Calculated properties

rhodium diphosphide (Pa$\bar{3}$) by PBE -> volume 15.4 Å³ per atom
MgHo$_2$O$_4$ (C2/m) by r2SCAN -> volume 13.5 Å³ per atom
AlNaK$_2$H$_5$ (C2/m) by r2SCAN -> volume 14.8 Å³ per atom
MoLiF$_4$ (Cmmm) by r2SCAN -> volume 11.9 Å³ per atom
Ra2GdWO6 (I4/mmm) by r²SCAN+U -> volume 15.7 Å³ per atom
arsenic (C2/m) by r2SCAN -> volume 25.2 Å³ per atom [experiment: As (R-3m): volume = 21.30 Å³/atom (4 K, diffraction)]
Ba(IO3)2·H2O (C2/c) by r2SCAN -> volume 15.0 Å³ per atom [experiment: volume = 14.91 Å³/atom (diffraction)]
KNaMnSi4O10 (P-1) by r²SCAN+U -> volume 13.9 Å³ per atom [experiment: volume = 13.92 Å³/atom (diffraction)]
Si$_4$B$_2$O$_{11}$ (I$\bar{4}$m2) by PBE -> volume 25.0 Å³ per atom
In$_2$La (Imma) by r2SCAN -> volume 28.4 Å³ per atom
Bi$_4$Rh$_3$Th$_3$ (I$\bar{4}$3d) by PBE -> volume 25.2 Å³ per atom
titanium carbide (P6$_3$/mmc) by r2SCAN -> volume 10.7 Å³ per atom [experiment: TiC (Fm-3m): volume = 10.13 Å³/atom (diffraction)]
HgSrO$_2$ (P6$_3$/mmc) by r2SCAN -> volume 19.8 Å³ per atom [experiment: HgSrO2 (P3221): volume = 20.14 Å³/atom (diffraction)]
AgHS (P4$_1$) by r²SCANh -> volume 18.7 Å³ per atom
Ba2B7O8N3 (C2) by r2SCAN -> volume 12.7 Å³ per atom
EuRh5H2 (Cmmm) by r2SCAN -> volume 13.3 Å³ per atom